Computed values

PBE predicts that chalcopyrite CuGaSe2 (I-42d) has a calculated E_gap (HOMO-LUMO) of 0.185 eV. SevenNet-l3i5 (machine-learned potential) predicts that Cs2KRbS6 (Cm, no. 8) has a transverse elastic wave velocity in the polycrystal of 1.332 km s⁻¹ and a Debye temperature derived from elastic moduli of 137.3 K. PBEsol gives a neutral F vacancy in CaF2 (Fm-3m) (48-atom cell) a net μ_spin per cell of 1 Bohr magnetons and a maximum site-projected spin moment of 0.043 Bohr magnetons. PBE0@PBE predicts that the Sr2MgB2O6(100) surface (C2/m, no. 12) (slab thickness = 3.9 Å) has an electron affinity (EA) of 0.94 eV. PBE predicts that the rutile ZnF2(110) surface (slab thickness = 6.8 Å) has a VBM depth below vacuum of 8.49 eV. PET-OMat-S (machine-learned potential) predicts that the (100) surface of Zn3Ge (I4/mmm) (4.0 Å film) has a surface energy σ of 0.62 J/m². PBEsol predicts that Na4MgAu (I422, no. 97) has a DOS near EF (about ±0.4 eV) of 0.385 states/eV per atom. PBE gives ordered Hf0.5Zr0.5C (P4/mmm, no. 123) a calculated E_gap of 0.00 eV. PBE gives the Ga(001) surface (Cmce, no. 64) (slab thickness = 4.6 Å) a work function Φ of 4.26 eV. Experiment gives Ga (orthorhombic, Cmce) a work function of 4.2 eV. HSE06@PBE gives orthorhombic perovskite MgGeO3 a calculated E_gap of 4.82 eV. As measured, MgGeO3 (Pbca) has an optical gap of 5.68 eV (polycrystal, 295 K, diffuse reflectance). PBEsol predicts that BaSrTiSnO6 (I-4, no. 82) has a mean atomic volume of 12.9 Å^3/atom. PBEsol gives Au at a substitutional site (Au_Mg) in fcc Mg (1-in-27 replacement) a substitution energy E_sub of -1.03 eV. PBE gives a neutral Al monovacancy (V_Al) in ordered Sc0.75Al0.25N (C2/m, no. 12) (32 atoms per supercell) (remark: doubtful: the moment doesn't fit the electron count, so bands are partly filled on this k-mesh) a net μ_spin per cell of 0.580 Bohr magnetons and a maximum site-projected spin moment of 0.077 Bohr magnetons. PBE+D3(BJ) predicts that a free-standing 2D crystal of HfSnS4 (C2/m, no. 12) (1-layer) has a VBM depth below vacuum of 6.53 eV. PBE predicts that the (10-10) surface of PdTe2 (P-3m1) (10.6 Å film) has an average nearest-neighbor distance of 2.671 Å, a slab thickness d between the centres of the outermost atoms of 9.271 Å and a shortest interatomic distance d_min of 2.668 Å. AM05 gives Y2Ni2Al (Immm, no. 71) an E_f of -0.50 eV atom⁻¹.